Calculated properties

Formula	Symmetry	System	expt.	Theory	Mean atomic volume [Å³/atom]
AuCa	Cmcm	-	-	WC	27.3
wurtzite magnesium telluride	-	under uniaxial strain of -1% in the [11-20] direction	unstrained MgTe (P63mc): volume 32.42 Å³/atom (diffraction)	DFT (LDA)	32.4
GaAl$_2$PAs$_2$	P3m1	pressurized to 1 GPa	-	DFT (PBEsol)	21.7
In$_4$SeS$_3$	Cm	+1% equibiaxial strain in (100)	-	DFT (LDA)	26.4
NbCrCo	Imma	at 12 GPa	-	BEEF-vdW	12.7
LaSc3O6	R-3	-	-	DFT (r2SCAN)	14.0
beta-molybdenum monoboride	-	-	MoB (I41/amd): volume 10.23 Å³/atom (diffraction)	hybrid DFT (HSE06)	10.1
Cd$_5$HgSe$_4$Te$_2$	P3m1	under uniaxial strain of +3% in the [11-20] direction	-	rev-vdW-DF2	32.3
MgYPdAg	F-43m	-	-	DFT (PBEsol)	19.5
Ga$_2$Al$_2$BN$_5$	R3m	-	-	hybrid DFT (HSE06)	9.9
BaCuAs	P63/mmc	-	-	DFT (PBEsol)	24.2
AgZn$_3$InS$_5$	P1	pressurized to 1 GPa	-	DFT (r2SCAN)	21.2
Zn2HfTiO6	R3	-	-	PBE0+SOC	10.8
Dy$_4$Pt$_4$BiSb$_3$	P-43m	-	-	PET-OMat-S (machine-learned potential)	24.4
GaIn$_4$As$_3$P$_2$	R3m	pressurized to 1 GPa	-	DFT (r2SCAN)	25.9
HfCoZn	Cmcm	-	-	hybrid DFT (HSE06)	14.9
Zn2SnO4	Pbam	-	-	DFT (PBEsol)	11.5
Mo$_2$Mn$_3$Si	R-3m	-	-	DFT (r2SCAN)	12.7
ZnPt$_2$In	Cmcm	-	-	HISS	15.9
InAl6P7	R3m	-	-	DFT (PBEsol)	21.1
VSiGe	P3212	-	-	r²SCAN-L	13.6
CoZnSn$_2$O$_6$	R3	-	-	r²SCAN+rVV10	11.3
BSe (boron monoselenide)	R-3m	-1% equibiaxial strain in (0001)	-	r²SCAN+rVV10	16.0
Y3BiS4Se2	Pm	-	-	HSE06+D3(BJ)	25.3
Ti$_4$InC$_2$Se	P-6m2	-	-	AM05	13.8
MgSc$_2$Pd$_3$	P4/mmm	-	-	hybrid DFT (HSE06)	17.3
MgCd$_4$Se$_5$	R3m	-2.4% equibiaxial strain in (0001)	-	HISS	27.2
SrRh$_2$B$_2$N	I4/mmm	pressurized to 2.5 GPa	-	DFT (PBEsol)	12.2
HfZr2Ru3	P4/mmm	-4.5% uniaxial strain along [001]	-	MACE-MPA-0 (machine-learned potential)	17.0
Cs$_2$MgH$_4$	I4/mmm	-	Cs2MgH4 (Pnma): volume 23.59 Å³/atom (diffraction)	hybrid DFT (HSE06)	19.8
Nb$_2$IrZn	P4/mmm	-	-	MS2	15.7
Mg$_4$SSe$_3$	R3m	-	-	DFT (PBEsol)	25.2